DFT results

crystal, space group, case, theory, remark, volume [Å³/atom], experimental value
hexagonal ZrOs₂, "P6₃/mmc, no. 194", -, PET-MAD-S 1.6 (machine-learned potential), -, 16.8, volume 16.57 Å³/atom (diffraction)
trigonal Ga₃ScAl₂N₆, "P31m, no. 157", (0001) in-plane biaxial strain of -0.5%, PET-OMat-S (machine-learned potential), -, 11.7, -
monoclinic CoCdSb₂S₂, "Pm, no. 6", (001) in-plane biaxial strain of -3%, DFT-LDA, -, 19.2, -
Ta2CS, Amm2, -, DFT (PBE), -, 14.6, -
cubic PtAg₃, "Pm-3m, no. 221", -, DFT (PBE), -, 17.1, -
WVO4, Cmmm, -2.4% uniaxial strain along [100], MACE-MPA-0 (machine-learned potential), doubtful: it relaxed to a cell whose proportions differ from the given one's by over 8%, 11.4, -
Janus SnSSe, "P3m1, no. 156", -, DFT-LDA, -, 23.0, -
BaSrTi2O6, I4mm, -, r2SCAN meta-GGA, -, 12.5, -